We ran r2SCAN on D022 TaAl$_3$ in I4/mmm and found that its volume is 15.6 Å³/atom. Experimentally, it has a volume of 15.75 Å³/atom (293 K, diffraction).

When diaspore (AlO(OH)) in Pnma is calculated with r²SCAN+rVV10, the volume is 7.3 Å³/atom. In the lab, it shows a volume of 7.38 Å³/atom (diffraction).

When LaNiSn in Pnma is calculated with PBEsol, the volume is 21.5 Å³/atom.

We ran r²SCAN+U on Ca$_3$FeScSi$_3$O$_{12}$ in Ia-3 and found that its volume is 11.2 Å³/atom.

We ran HSE06 on CaAl2Si2-type BaCd$_2$As$_2$ and found that its volume is 27.7 Å³/atom.

When MgCoP$_4$O$_{12}$ in C2/c is calculated with r²SCAN+U, the volume is 11.8 Å³/atom.

When RbNbOI$_4$ in C2 is calculated with r2SCAN, the volume is 36.4 Å³/atom.

We ran r2SCAN on BaRhBi in Pnma and found that its volume is 27.1 Å³/atom.

We ran r2SCAN on hexagonal Laves phase ZrV$_2$ and found that its volume is 17.0 Å³/atom. Experimentally, ZrV2 (Fd-3m) has a volume of 17.15 Å³/atom (diffraction).

When Pd$_2$Si in Fm-3m is calculated with r2SCAN, the volume is 15.3 Å³/atom. As measured, Pd2Si (P-62m) has a volume of 13.94 Å³/atom (diffraction).

We ran r2SCAN on Ba$_5$Ga$_4$Se$_{10}$ in Cmme and found that its volume is 29.0 Å³/atom.

We ran r²SCAN+rVV10 on Sc$_2$CuSb$_4$ in P-4m2 and found that its volume is 22.8 Å³/atom.